CrLiRbO4 (P31c, #159) by r2SCAN+rVV10 => cell volume per atom 16.0 A^3/atom [experimental value: CrLiRbO4 (P63): volume = 16.89 Å³/atom (diffraction)]
Co3NiCaO8 (R-3m, #166), element: Li by r2SCAN+U => average binding energy Eb of Li in the voids of the host lattice 3.86 eV/atom, average Li insertion potential vs. Li metal 3.86 V, relative volume change on filling with lithium -7.8 %, number of Li atoms inserted per formula unit 1, energy above competing phases after full Li insertion 62 meV per atom